When rhombohedral TaLaSr2O6 (#148) is calculated with SevenNet-l3i5+D3(BJ) (machine-learned potential), the formation energy is -3.17 eV per atom.
We ran TM on tetragonal ordered GaP0.2As0.8 (#119) and found that its calculated band gap is 1.12 eV. In experiments on GaP0.2As0.8 (alloy, F-43m), the band gap is 1.65 eV (300 K, direct, electroreflectance).
When monoclinic PdTe5 (#10) is calculated with r2SCAN meta-GGA, the shortest distance from Te to its first shell of neighbours is 2.712 Å and the longest distance from Te to its first shell of neighbours is 3.510 Å.
When trigonal GeSn6C (#156) is calculated with PET-MAD-S 1.6 (machine-learned potential) (remark: without LO-TO splitting), the highest zone-center phonon frequency is 539 cm⁻¹.
We ran DFT (PBEsol) on orthorhombic IrVZr (#74) and found that its longitudinal speed of sound in a polycrystal is 5.371 km/s, its transverse speed of sound in a polycrystal is 2.690 km/s and its elastic Debye temperature is 356.0 K.
When tetragonal Y2SbSe (#123) is calculated with DFT (PBEsol), the lowest optical phonon at the zone centre (negative if imaginary) is 65.69 cm⁻¹.
When trigonal VZrI6 (#162) (P = 2 GPa) is calculated with PET-OMat-S+D3(BJ) (machine-learned potential) (remark: not the ground state), the lowest optical phonon at the zone centre (negative if imaginary) is 62.11 cm⁻¹.
When orthorhombic Cu5Ti (#65) (same cell size and shape as TiPt5) is calculated with HISS, the density of states within about 0.2 eV of the Fermi level is 0.342 states/eV per atom.
We ran HSE06 hybrid DFT on trigonal Zn3S2Te (#156) (under biaxial strain of -1% in the (0001) plane) and found that its calculated smallest direct gap is 1.226 eV.
We ran MACE-MPA-0 (machine-learned potential) on tetragonal NiRh2YB (#123) and found that its elastic constant C44 is 43.39 GPa, its Poisson's ratio (Hill average) is 0.334, its longitudinal speed of sound in a polycrystal is 5.321 km/s, its transverse speed of sound in a polycrystal is 2.657 km/s and its elastic Debye temperature is 365.4 K.
When monoclinic W4Zn3CaO16 (#3) is calculated with r2SCAN+D3(BJ)-ATM, the mean electron effective mass is 2.15 electron masses.
We ran DFT (PBEsol) on hexagonal Zr2S (#194) and found that its lowest optical phonon at the zone centre (negative if imaginary) is 77.82 cm⁻¹.
When orthorhombic Nb2ZrC (#65) is calculated with DFT (PBEsol) (remark: without LO-TO splitting), the highest zone-center phonon frequency is 703 cm⁻¹.
We ran DD-RSH-CAM on orthorhombic Al4GaPAs4 (#44) and found that its calculated smallest direct gap is 2.436 eV.
We ran DFT (PBEsol) on rhombohedral Zn2HgMg2Se5 (#160) (uniaxial [11-20] strain of +3%, laterally clamped) and found that its lowest optical phonon at the zone centre (negative if imaginary) is 22.09 cm⁻¹.
We ran DFT (PBEsol) on tetragonal InAgAu2 (#139) and found that its elastic Debye temperature is 158.9 K.
When rhombohedral MgSc2O4 (#160) is calculated with rigid-ion Morse (force field) (remark: without LO-TO splitting), the highest zone-center phonon frequency is 867 cm⁻¹.
We ran HSE06+BSE on rhombohedral AlInMgO4 (#160) and found that its refractive index at 589 nm with excitons is 1.896.
When NbSi2 (Cmcm) is calculated with SG4, the volume is 14.7 Å³ per atom. Measurements on NbSi2 (P6222) find a volume of 14.60 Å³/atom (diffraction).
We ran DFT (PBEsol) on NaLi2Au3C6 (R32) and found that its formation energy is 0.31 eV per atom.
When hexagonal BiInO2 (#194) is calculated with DFT-LDA, the calculated band gap is 0.00 eV.
When hexagonal ordered Mg0.75Zn0.25O (#187) is calculated with PET-OMAD-S (machine-learned potential), the volume is 11.2 Å³ per atom.
We ran r2SCAN+rVV10 on tetragonal MgK2GeS4 (#121) and found that its volume is 23.3 Å³ per atom.
We ran CHGNet 0.3.0 (machine-learned potential) on Heusler SnPd2Sc (uniaxial strain ∥ [001]: +1%) and found that its volume is 18.0 Å³ per atom. Experiment gives unstrained SnPd2Sc (Fm-3m) a volume of 17.19 Å³/atom (diffraction).
When monoclinic Sc3HF2Br3I3 (#8) is calculated with rVV10 (remark: doubtful), the hole mass (harmonic mean over directions) is 0.660 m_e.
When cubic LaRa2AsO6 (#225) is calculated with SOGGA (remark: without LO-TO splitting), the highest zone-center phonon frequency is 706 cm⁻¹.
When NbWS4 (P2/m) is calculated with GFN1-xTB (tight binding), the volume is 16.3 Å³ per atom.
We ran DFT (PBEsol) on orthorhombic ScPO4 (#65) and found that its transverse speed of sound in a polycrystal is 5.591 km/s and its elastic Debye temperature is 873.1 K.
We ran B3LYP on SiGeC2 (P-4m2) (remark: doubtful: it includes the strain energy of another functional's geometry) and found that its energy of mixing from SiC and GeC in the F-43m structure is 9.458 meV/atom.
When monoclinic WNbSe4 (#8) (same cell size and shape as NbWTe4) is calculated with rVV10, the density of states within about 0.2 eV of the Fermi level is 0.598 states/eV per atom.
We ran DFT (PBEsol) on Ba3Ti2S6 (I4/mmm) (+1% biaxial strain in the (001) plane) and found that its strain normal to the (001) plane is -0.595 %.
When orthorhombic Ag2BaSiS4 (#23) is calculated with DFT (PBEsol), the lowest optical phonon at the zone centre (negative if imaginary) is 33.84 cm⁻¹.